Computed values

- Cl6KLiPd (space group P312): HISS calculated smallest direct gap 3.392 eV
- Ba4Bi2S (space group C2/m): HISS+SOC calculated smallest direct gap 0.604 eV
- CaO3Zr (space group Cmcm), (0 1 0) slab, 5.2 Å thick film: r²SCAN+D3(BJ) calculated smallest direct gap 2.247 eV
- GaInO6W (space group P-42_1m): HSE calculated smallest direct gap 3.035 eV
- Tl2Pd3Se4 (space group Fmmm), (110) surface, 10.8 Å film: HSEsol calculated smallest direct gap 0.736 eV
- Mo2S3Te (space group P2/m), freestanding sheet, 1L: HSE06+D3 calculated smallest direct gap 2.054 eV
- SrIn2P2 (space group R-3m), (11-20) surface, 4.1 Å film: HSEsol calculated smallest direct gap 1.652 eV
- Y2NiGe (space group P21/m), (010) surface, 4.1 Å film: r²SCAN calculated smallest direct gap 0.171 eV
- CdSe4TeZn4 (space group R3m), (11-20) slab, 6.1 Å thick film: HISS+SOC calculated smallest direct gap 2.843 eV
- Cu2SSe3SiZn (space group Cm): HSE calculated smallest direct gap 1.779 eV
- AgCs2S4V (space group Fddd), (0 1 0) slab, 13.9 Å thick film: HISS calculated smallest direct gap 2.487 eV
- CaSnSr (space group F-43m), (1 1 0) slab, 8.2 Å thick film: HSE calculated smallest direct gap 0.592 eV
- BaBiHMg (space group P4/nmm), (1 0 0) slab, 7.1 Å thick film: HSE calculated smallest direct gap 1.342 eV
- BrF6Rb (space group R-3m), (11-20) slab, 7.8 Å thick film: HSE calculated smallest direct gap 5.415 eV
- monoclinic O2Zr: HSE calculated smallest direct gap 5.340 eV; vs experiment: smallest direct gap 5.3 eV (monoclinic, electron energy loss spectroscopy)
- IORb3 (space group P6_3/mmc), (11-20) slab, 7.7 Å thick film: HSEsol+SOC calculated smallest direct gap 2.058 eV
- HgSSe3Zn3 (space group Cm), (0 1 0) slab, 8.0 Å thick film: r²SCAN calculated smallest direct gap 1.859 eV
- GeSSe3Sn (space group Cm), freestanding sheet, number of layers: 2: rVV10 (remark: doubtful: the gap is so narrow that the bands may be crossed or inverted) calculated smallest direct gap 0.151 eV
- Br6SeTl2 (space group I4/m), (1 0 1) slab, 11.8 Å thick film: HSE calculated smallest direct gap 2.936 eV
- Al2In3N2P3 (space group R3m), (11-20) slab, 3.8 Å thick film: optB88-vdW calculated smallest direct gap 1.894 eV
- CNNaS (space group Pnma), (1 1 0) slab, 9.6 Å thick film: GGA-PBEsol calculated smallest direct gap 3.485 eV
- AuCuRb2Te2, (100) surface slab, ~8 Å thick, indexed on the ordered crystal's axes: PBEsol+SOC calculated smallest direct gap 1.112 eV
- AgBr4H2Rb (space group I222), (0 1 0) slab, 12.1 Å thick film: HSE calculated smallest direct gap 4.413 eV
- CaMg2O8P2 (space group P-3), (10-11) slab, 11.5 Å thick film: HSE calculated smallest direct gap 6.128 eV